Calculated properties

Task: estimate the PET-OMat-S (machine-learned potential) result for Ru2Si (P-62m, hexagonal).
Answer: V/N 13.6 Å³ per atom

Task: estimate the HSE result for Cu4Sb (I4/m, tetragonal).
Answer: V/N 14.2 Å³ per atom

Q: What does DFT-LDA give for TeO3 (R-3c, rhombohedral) (+1.2% isotropic strain within the (0001) plane)?
A: The calculated band gap is 1.20 eV.
As measured, unstrained TeO3 (R-3c) has a band gap of 3.1 eV (reanalysis of a published diffuse reflectance spectrum).

Task: estimate the GGA-PBEsol result for OsGa3 (P4_2/mnm, tetragonal) (+2.4% isotropic strain within the (001) plane) (remark: without LO-TO splitting).
Answer: ω_max(Γ) 281 cm⁻¹